DFT results

r²SCAN gives the (0001) surface of Ti4HgCdZn2B7 (P-3m1) a work function of 4.2 eV.

r2SCAN+rVV10 gives a Bi9Pb8Te9(010) slab (Amm2) a work function of 3.6 eV.

r²SCAN gives the (110) surface of Mo6N7 (Fm-3m) a work function of 4.6 eV.

GGA-PBEsol predicts that a C4SrTa4(100) slab (I4/m) has a work function of 3.1 eV.

r²SCAN predicts that a Co3SiTi2(10-12) slab (P6_3/mmc) has a work function of 3.8 eV.

r²SCAN predicts that the (221) surface of VRh3 (Pm-3m) has a work function of 4.6 eV.

r²SCAN predicts that an AgGaLu2(331) slab (Fm-3m) has a work function of 3.5 eV.

r²SCAN gives a Cu2HfNi(010) slab (Pmmn) (no spin) a work function of 4.5 eV.

r²SCAN predicts that an Au2N5Ti6(0001) slab (R-3m) has a work function of 4.3 eV.

r²SCAN gives an α-Ta(100) slab a work function of 3.8 eV. As measured, it has a work function of 4.1 eV (single crystal, (100) face, value recommended in a review of measurements).

r²SCAN predicts that a SiW(011) slab (Pnma) has a work function of 4.7 eV.

r²SCAN gives a D022 Ga3Ta(101) slab a work function of 4.3 eV.

r²SCAN predicts that a B6TaTi2(11-23) slab (R-3m) has a work function of 4.5 eV.

r²SCAN gives an AlCu2Sr2(100) slab (Immm) a work function of 2.2 eV.

r²SCAN predicts that a BeNi2Si(110) slab (Fm-3m) (no spin) has a work function of 5.0 eV.

r²SCAN predicts that the (100) surface of LaCoSi3 (I4mm) (no spin) has a work function of 3.9 eV.